DFT results

* LaCu₂BiO₂Se₂ [P4mm], +1.5% biaxial strain parallel to (100), zero out-of-plane strain: hybrid DFT (HSE06) (remark: without LO-TO splitting) highest optical phonon frequency at Γ 433 cm-1
* Sn₆SiO₈ [F4̄3m]: DFT (LDA) (remark: without LO-TO splitting) highest optical phonon frequency at Γ 836 cm-1
* Pt-Rh-Cu-Al compound Pt₃RhCu₂Al₆ [I4mm], -1% isotropic strain within the (001) plane: hybrid DFT (HSE06) calculated electronic band gap 0.00 eV
* vanadium tantalum germanide (VTaGe₄) [P1̄]: DFT (r2SCAN) calculated electronic band gap 0.00 eV
* Ga₄AlAsSb₄ [R3m]: HSEsol calculated electronic band gap 0.00 eV
* InGaAsSb [Pmm2], -3% [100] uniaxial strain: DFT (LDA) calculated electronic band gap 0.00 eV
* Hf₂SSe₂Te [P3m1]: HSE06+D3(BJ) near-Fermi-level density of states (DOS, window half-width ≈ 0.2 eV) 0.140 states/eV per atom, polycrystalline shear modulus in the Voigt-Reuss-Hill approximation 29.62 GPa, VRH Young's modulus 71.27 GPa, elastic modulus C11 115.6 GPa, elastic modulus C12 18.49 GPa, elastic modulus C13 13.47 GPa
* cadmium mercury zinc telluride (Cd₂HgZnTe₄) [Pmm2]: hybrid DFT (HSE06) calculated electronic band gap 1.13 eV
* molybdic anhydride-II: DFT (LDA) calculated direct band gap 2.830 eV [experimental value: MoO3 (orthorhombic alpha-MoO3, Pnma): smallest direct gap = 3.2 eV (nanostructure, diffuse reflectance spectroscopy)]
* TiNiAgAl [F-43m], at 8 GPa: hybrid DFT (HSE06) lowest optical-branch frequency at the BZ center (negative for an imaginary mode) 121.9 cm-1
* ordered Mg₀.₅Zn₀.₅O [Pmc2₁]: DFT (r2SCAN) static dielectric constant κ 7.0
* scandium sesquiselenide [R3̄c]: PET-OMAD-S (machine-learned potential) compression modulus 67 GPa
* Cs₂TeN₂ [R3̄m]: PET-MAD-S 1.6+D3(BJ) (machine-learned potential) cell volume per atom 35.4 Å3/atom
* Sr₃SSe₂ [Immm]: TASK harmonic average of the effective mass of holes over crystal directions 0.584 m0
* Co-Ni-Ga-Hg compound CoNiGaHg [Pmmm]: DFT (r2SCAN) (remark: doubtful: two programs disagree under PBEsol) alloy formation enthalpy from the P4/mmm parent compounds CoNiGa₂ and CoNiHg₂ 155.9 meV per atom
* Mn-Fe-Co compound MnFe₂Co₃ [P4/mmm], +2.4% biaxial strain parallel to (110), zero out-of-plane strain: DFT (r2SCAN) near-Fermi-level density of states (DOS, window half-width ≈ 0.2 eV) 0.263 states/eV per atom, spin polarization near EF 11.13 %, largest local spin magnetic moment μ_spin 3.465 μ_B, energy relative to the unstrained structure 19.21 meV per atom, average in-plane stress (tensile positive) 10.38 GPa